First-principles data

At the r2SCAN+rVV10 level, tetragonal Ru2MoNb3 (P4/mmm, tetragonal) shows a volume of 16.0 Å³/atom. According to r2SCAN meta-GGA, trigonal Al4Cu5Pt (P3m1, trigonal) (-3.6% biaxial strain in the (0001) plane) has a volume of 12.9 Å³/atom. At the DFT-LDA level, trigonal Ti3S4SeTe (P3m1, trigonal) (at 4 GPa) shows a volume of 17.8 Å³/atom. At the PET-OMat-S (machine-learned potential) level, Mg2GeSe4 (Fd-3m) (-0.75% biaxial strain in the (001) plane) shows a volume of 23.6 Å³/atom. According to DFT (PBEsol), monoclinic InScO3 (P2/m, monoclinic) has a volume of 19.8 Å³/atom. According to DFT (PBEsol), orthorhombic Au3Pd3Mn2 (Pmmm, orthorhombic) has a volume of 15.3 Å³/atom. According to r2SCAN meta-GGA, cubic ReSTe (F-43m, cubic) has a volume of 21.7 Å³/atom. When ReSTe (F-43m) is measured, the volume is 21.11 Å³/atom (296 K, diffraction). At the r2SCAN meta-GGA level, tetragonal FeCs3O4 (I4/mmm, tetragonal) shows a volume of 22.9 Å³/atom. At the r2SCAN meta-GGA level, hexagonal TiGe (P6_3/mmc, hexagonal) shows a volume of 21.4 Å³/atom. According to PET-OMat-S (machine-learned potential), monoclinic Sn2AuSb3 (Cm, monoclinic) (Imm2 order) has a volume of 35.3 Å³/atom. At the r2SCAN+D3(BJ) level, rhombohedral SrCl2 (R-3m, rhombohedral) shows a volume of 29.7 Å³/atom. In experiments on SrCl2 (Fm-3m), the volume is 28.23 Å³/atom (diffraction). At the DFT (PBEsol) level, monoclinic Si3TeO8 (C2, monoclinic) shows a volume of 13.9 Å³/atom. According to MACE-MPA-0 (machine-learned potential), tetragonal Ga2Pd4CdMg (P4/mmm, tetragonal) has a volume of 15.8 Å³/atom. According to rVV10, tetragonal ZnMg3N2O (P4/mmm, tetragonal) has a volume of 11.5 Å³/atom. According to modified Tersoff (force field), cubic Si (Ia-3, cubic) (+2.4% uniaxial strain along [001]) has a volume of 18.0 Å³/atom. Experiment gives unstrained Si (Ia-3) a volume of 18.26 Å³/atom (diffraction). According to GFN1-xTB (tight binding), NbSe2 (Pa-3) has a volume of 19.3 Å³/atom. Experimentally, NbSe2 (P-6m2) has a volume of 22.24 Å³/atom (diffraction). At the r2SCAN meta-GGA level, tetragonal Hf2OCl5 (I4/mmm, tetragonal) (-1% biaxial strain in the (001) plane) shows a volume of 26.9 Å³/atom. At the DFT (PBEsol) level, monoclinic VHfZr4N6 (C2/m, monoclinic) shows a volume of 12.6 Å³/atom. According to PBEsol+D3(BJ), Hg2ZnTe3 (P-3m1) has a volume of 24.5 Å³/atom. At the r2SCAN meta-GGA level, La4NiO8 (Cmmm) (+0.5% uniaxial strain along [001]) shows a volume of 13.8 Å³/atom. At the r2SCAN meta-GGA level, SiO2 (P6222) (-0.8% uniaxial strain along [0001]) shows a volume of 13.7 Å³/atom. Experimentally, unstrained SiO2 (P6222) has a volume of 13.23 Å³/atom (diffraction). According to HSE06 hybrid DFT, tetragonal Ga2AgPSe2 (I-4m2, tetragonal) (-0.5% biaxial strain in the (001) plane) has a volume of 23.3 Å³/atom. At the r2SCAN meta-GGA level, TiPt3Li2 (Cmmm) shows a volume of 13.8 Å³/atom. At the DFT (PBEsol) level, hexagonal Al2FeZr6 (P-62m, hexagonal) shows a volume of 19.5 Å³/atom. Experiment gives it a volume of 20.29 Å³/atom (diffraction). At the rVV10 level, rhombohedral SbBSe (R-3m, rhombohedral) shows a volume of 19.8 Å³/atom. According to PET-OMat-S (machine-learned potential), rhombohedral Pt7Ta6 (R-3m, rhombohedral) has a volume of 16.9 Å³/atom. According to GFN1-xTB (tight binding), trigonal CV2 (P-3m1, trigonal) has a volume of 10.8 Å³/atom. Measurements on CV2 (Pbcn) find a volume of 10.99 Å³/atom (diffraction). According to PET-MAD-S 1.6 (machine-learned potential), monoclinic SnPb5S6 (P2/m, monoclinic) (at 4.5 GPa) has a volume of 24.7 Å³/atom. According to DFT (PBEsol), orthorhombic CuCo3Zr8 (C222, orthorhombic) (-0.5% biaxial strain in the (010) plane) has a volume of 17.7 Å³/atom. At the r2SCAN meta-GGA level, monoclinic Pb2SnZn3As3Sb3 (Cm, monoclinic) shows a volume of 29.1 Å³/atom. At the r2SCAN+rVV10 level, monoclinic C6H18SSi2 (C2/c, monoclinic) (at 4 GPa) shows a volume of 7.8 Å³/atom. In experiments on C6H18SSi2 (C2/c) at ambient pressure, the volume is 10.43 Å³/atom (100 K, diffraction). According to DFT (PBEsol), rhombohedral Al2GaInSb4 (R3m, rhombohedral) has a volume of 30.4 Å³/atom.